We ran r²SCAN on TlBO₃ (R-3c) and found that its bulk modulus B is 143 GPa.
When ordered Mg₀.₂₅Hg₀.₇₅S (P-43m) is calculated with r2SCAN+rVV10, the bulk modulus B is 61 GPa.
We ran r2SCAN+rVV10 on WZr₃N₆ (Ia-3) and found that its bulk modulus B is 240 GPa.
When ordered Mg₀.₈Hg₀.₂S (Cmc2₁) is calculated with r²SCAN, the bulk modulus B is 59 GPa.
We ran GGA-PBEsol on Zr3Cu4Ge4 (Immm) and found that its bulk modulus B is 147 GPa.
When AgMgSr (Pnma) is calculated with r²SCAN, the bulk modulus B is 35 GPa.
When beta-sodium aluminate is calculated with r²SCAN, the bulk modulus B is 88 GPa.
We ran r2SCAN+U on ordered Sr₀.₂₅Ca₀.₇₅NiS₂O₈ (C2) and found that its bulk modulus B is 66 GPa.
We ran r²SCAN on MnHf₄₈Mg₁₅N₁₆ (Fmm2) and found that its bulk modulus B is 123 GPa.
When Ba₃SbAs (P2₁/c) is calculated with r2SCAN+rVV10, the bulk modulus B is 28 GPa.
When Sc₄NaS₅ (Immm) is calculated with r²SCAN, the bulk modulus B is 89 GPa.
When ScGaO3 (R-3) is calculated with r²SCAN, the bulk modulus B is 209 GPa.
We ran r²SCAN on Ta₅N₆ (P6₃/mcm) and found that its bulk modulus B is 309 GPa. Experiment gives it a bulk modulus of 287 GPa (powder, synchrotron XRD in a diamond anvil cell to 41 GPa).
When IrNdSi₃ (I4mm) is calculated with r²SCAN, the bulk modulus B is 135 GPa.
When In₂Nb₅ (C2/m) is calculated with r²SCAN, the bulk modulus B is 151 GPa.
We ran r²SCAN on defect chalcopyrite manganese gallium selenide and found that its bulk modulus B is 39 GPa. Measurements on it find a bulk modulus of 44 GPa (low-pressure tetragonal phase, high-pressure X-ray diffraction).
We ran r2SCAN+U on Na₃₂Mn₇O₃₂C (P1) and found that its bulk modulus B is 59 GPa.
We ran r²SCAN on Sc₄PS₃ (I4/mmm) and found that its bulk modulus B is 104 GPa.
When KSbO₂ (C2/c) is calculated with r²SCAN, the bulk modulus B is 31 GPa.
We ran r2SCAN+rVV10 on La₅Te₅S₂ (C2/m) and found that its bulk modulus B is 55 GPa.
When RhSmSr₃O₆ (R-3c) is calculated with r²SCAN, the bulk modulus B is 116 GPa.
When NaCs₂SbCl₆ double perovskite is calculated with r2SCAN+rVV10, the bulk modulus B is 24 GPa.
When PbMn7O12 (Im-3) is calculated with r²SCAN, the bulk modulus B is 208 GPa.
We ran r²SCAN on MnNi15Zn4 (P4/mmm) and found that its bulk modulus B is 191 GPa.
When RhNi₂Hf (P4/mmm) is calculated with r²SCAN, the bulk modulus B is 207 GPa.
We ran r²SCAN on ordered ZrSn₀.₁₂₅Si₀.₈₇₅ (P-1) and found that its bulk modulus B is 141 GPa.
When W₃Nb (Fm-3m) is calculated with r²SCAN, the bulk modulus B is 284 GPa.
When TaGe (P2₁3) is calculated with LDA, the bulk modulus B is 199 GPa.
When palladium is calculated with r²SCAN, the bulk modulus B is 184 GPa. Experimentally, it has a bulk modulus of 180.8 GPa (300 K).
We ran r²SCAN on PtTi3N2 (P63/mmc) and found that its bulk modulus B is 246 GPa.
When ScCsSe₂ (R-3m) is calculated with r2SCAN+rVV10, the bulk modulus B is 45 GPa.
We ran GGA-PBEsol on Ti₃Si (Cmcm) and found that its bulk modulus B is 133 GPa.